First-principles data

gold monosulfide (C2/m, no. 12), under biaxial strain of -0.75% in the (100) plane; B3PW91; theoretical direct band gap: 2.701 eV
K3ClBr2 (P-3m1, no. 164), 0.5 GPa; DD-RSH-CAM; theoretical direct band gap: 8.035 eV
Li3AuCl4 (R3m); AM05; theoretical direct band gap: 1.619 eV
KNaTl2Cl4 (P2/m, no. 10), cell parameters taken from KNaTl2Br4; HSE; theoretical direct band gap: 4.524 eV
O1-nickel dioxide (P-3m1, no. 164), uniaxial strain ε = -0.75% along [1-100]; rev-vdW-DF2; theoretical direct band gap: 0.957 eV
Ruddlesden–Popper Sr3Ti2O7; AM05; theoretical direct band gap: 2.268 eV
B1 aluminum nitride; GGA-PBEsol; theoretical direct band gap: 5.629 eV; vs experiment: AlN (F-43m): smallest direct gap = 5.93 eV (film, spectroscopic ellipsometry)
ordered In0.5Al0.5N (P3m1, no. 156), uniaxial strain ε = +1.5% along [0001]; HSE; theoretical direct band gap: 1.613 eV; vs experiment: In0.5Al0.5N (alloy, wurtzite, P63mc): optical gap = 2.56 eV (film, sputtered on sapphire, degenerate n-type 10^20-10^21 cm-3, Burstein-Moss shifted)
In2GaN3 (P3m1); HSE; theoretical direct band gap: 0.948 eV
AuZrAsO5 (C2/c, no. 15); AM05; theoretical direct band gap: 1.994 eV
YSi2NbO8 (I-4m2, no. 119), cell parameters taken from LaSi2NbO8; sX-LDA; theoretical direct band gap: 3.762 eV
ordered Mg0.5Cd0.5S (R3m, no. 160), under biaxial strain of -1.5% in the (0001) plane; HSE; theoretical direct band gap: 2.961 eV
Pb3GeSe4 (R-3m, no. 166); HSE; theoretical direct band gap: 0.461 eV
InGaAlN3 (Cm, no. 8), under biaxial strain of +1.6% in the (010) plane; GGA-PBEsol; theoretical direct band gap: 1.014 eV
Ba2CaSeO6 (Fm-3m, no. 225); HSE; theoretical direct band gap: 4.481 eV
zinc-blende boron phosphide, +3% shear, axes [110] and [001]; r²SCAN; theoretical direct band gap: 3.198 eV; vs experiment: BP (F-43m): smallest direct gap = 4.25 eV (film, photo- and electroreflectance)